First-principles data

Q: What does DFT (PBEsol) give for tetragonal TiNiFe2Ir2Al2 [P-4m2] (remark: not the ground state)?
A: The volume is 12.6 Å³/atom.

Q: What does HSE06 hybrid DFT give for orthorhombic Al4CO4 [Cmc21]?
A: The unit-cell parameter a is 5.734 Å, the unit cell dimension b is 8.552 Å, the unit-cell parameter c is 9.095 Å, the crystal density is 2.740 g/cm^3 and the average nearest-neighbor distance is 1.799 Å.
In the lab, it shows a = 5.76, b = 8.537, c = 9.121 Å (diffraction, on the paper's own axes).

Q: What does rMS-RPBEl give for rhombohedral CoRhCl6 [R-3] (at 6 GPa) (remark: doubtful)?
A: The volume is 18.9 Å³/atom.

Q: What does MACE-MPA-0 (machine-learned potential) give for Sc2InS [R3m]?
A: The G_VRH is 37.17 GPa, the Hill-averaged Young's modulus is 94.05 GPa, the single-crystal elastic constant C11 is 108.1 GPa, the single-crystal elastic constant C12 is 44.89 GPa, the single-crystal elastic constant C13 is 43.82 GPa and the single-crystal elastic constant C33 is 119.9 GPa.

Task: estimate the OFR2 result for cubic LaNi4Ag [F-43m] (on the lattice of LaPt4Ag).
Answer: total magnetic moment per atom 0.23 μB per atom

Task: estimate the HSE06+D3 result for cubic C4H12Br4FeN [F-43m].
Answer: calculated band gap 3.20 eV

Q: What does rVV10 give for Hf5PbSe8 [C2/m] (-1% biaxial strain in the (100) plane)?
A: The volume is 23.8 Å³/atom.

Task: estimate the MS-B86bl result for tetragonal K2CaI4 [I4/mmm].
Answer: formation energy per atom -1.57 eV atom⁻¹

Task: estimate the DFT (PBEsol) result for BaSrGeS4 [P21/m].
Answer: formation energy per atom -1.50 eV atom⁻¹

Q: What does PET-OMat-S+D3(BJ) (machine-learned potential) give for triclinic C5H4P2O3Se2 [P-1] (at 2 GPa)?
A: The volume is 12.8 Å³/atom.

Task: estimate the DFT-LDA result for rhombohedral CoPd [R-3m] (at 3 GPa).
Answer: total magnetic moment per atom 1.06 μB per atom
As measured, CoPd (phase not stated) at ambient pressure has a saturation moment per atom of 1.16 μB.

Q: What does r2SCAN meta-GGA give for tetragonal Sr4ZnCdPb4O2S12 [P-4]?
A: The formation energy per atom is -1.17 eV atom⁻¹.

Task: estimate the MACE-MPA-0 (machine-learned potential) result for IrCoSi [P4/nmm].
Answer: single-crystal elastic constant C44 77.98 GPa, polycrystalline Poisson's ratio ν (Hill average) 0.344, isotropic aggregate V_P 5.231 km s⁻¹, polycrystalline transverse sound velocity 2.552 km s⁻¹ and Debye temperature from elastic wave velocities 370.3 K

Q: What does DFT (PBEsol) give for trigonal CoCu2In3 [P-3m1]?
A: The calculated band gap is 0.00 eV.

Q: What does AM05 give for orthorhombic Rb2FeO4 [Cmcm] (spins alternating (001) planes)?
A: The volume is 19.7 Å³/atom.

Task: estimate the HSE06+D3 result for 2H-GaS.
Answer: unit-cell parameter a 3.584 Å, unit-cell parameter c 15.80 Å, crystal density 3.847 g/cm^3, average nearest-neighbor distance 2.327 Å, minimum first-shell distance around S 2.327 Å and maximum distance from S to its first-shell neighbors 2.327 Å
In the lab, GaS (P63/mmc) shows a = 3.587, c = 15.492 Å (hexagonal) and a density of 3.86 g/cm³ (298 K).

Task: estimate the HSE06 hybrid DFT result for MgZr4N5 [Immm] (+1.5% biaxial strain in the (001) plane).
Answer: volume 11.9 Å³/atom

Q: What does PET-OMAD-S (machine-learned potential) give for rhombohedral Cd6S5Se [R3m]?
A: The lowest q = 0 optical phonon frequency ν_opt (minus sign if imaginary) is 22.57 cm^-1.

Q: What does MACE-MPA-0+D3(BJ) (machine-learned potential) give for C16H8Br2As2O2 [P21/c]?
A: The polycrystalline Poisson's ratio ν (Hill average) is 0.346.

Task: estimate the DFT (PBEsol) result for orthorhombic InGe2Te3 [Immm].
Answer: lowest q = 0 optical phonon frequency ν_opt (minus sign if imaginary) -29.19 cm^-1

Q: What does r2SCAN meta-GGA give for orthorhombic MgGe6 [Cmcm]?
A: The calculated band gap is 0.00 eV.

Task: estimate the rVV10 result for orthorhombic Ta3ReS6Se2 [Imm2] (-3% biaxial strain in the (010) plane).
Answer: DOS within ~0.4 eV of E_F 0.366 states/eV per atom, total energy per atom referenced to zero strain 27.10 meV per atom and avg. in-plane stress (+ = tension) -7.342 GPa

Q: What does PET-MAD-S 1.6 (machine-learned potential) give for tetragonal V5Se4 [I4/m] (+0.75% biaxial strain in the (001) plane)?
A: The total energy per atom referenced to zero strain is 1.131 meV per atom and the avg. in-plane stress (+ = tension) is 1.546 GPa.

Task: estimate the HSE06 hybrid DFT result for monoclinic Rb3NaAu2Sb2 [Pm].
Answer: conduction-band effective mass 0.31 m0

Task: estimate the DFT (PBEsol) result for trigonal Cd2Hg2SSe3 [P3m1].
Answer: bulk modulus B_0 53 GPa

Task: estimate the MACE-MPA-0 (machine-learned potential) result for cubic WCo4Pt [F-43m].
Answer: formation energy per atom -0.05 eV atom⁻¹

Q: What does r2SCAN meta-GGA give for tetragonal SiGeS4 [I-4]?
A: The volume is 23.2 Å³/atom.

Q: What does CAM-B3LYP give for wurtzite-derived β-CuGaO2 (-0.8% uniaxial strain along [001])?
A: The absorption edge at α = 10 μm⁻¹ is 4.611 eV, the reflectance (589 nm) is 9.592 %, the refractive index at a wavelength of 589 nm is 1.897, the k (589 nm) is 0.000, the refractive index at a wavelength of 193 nm is 2.061 and the k (193 nm) is 0.457.

Q: What does r2SCAN meta-GGA give for orthorhombic MgZr7 [Immm]?
A: The volume is 23.3 Å³/atom.

Q: What does TASK give for monoclinic C8H8N2S2 [C2/c] (at 3 GPa) (remark: doubtful)?
A: The harmonic mean of the directional hole effective masses is 1.772 m0.

Q: What does r2SCAN meta-GGA give for Ba3CoNb2O9 [P-3m1] (+2.25% shear strain between [0001] and [11-20])?
A: The total magnetic moment per atom is 0.20 μB per atom.
When unstrained Ba3CoNb2O9 (P-3m1) is measured, the saturation moment per atom is 0.1 μB (powder, in a saturating field, 0.5 K, SQUID magnetometry).

Task: estimate the OFR2 result for rhombohedral BeHg3S4 [R3m] (remark: doubtful: it includes the strain energy of another functional's geometry).
Answer: formation energy per atom -0.34 eV atom⁻¹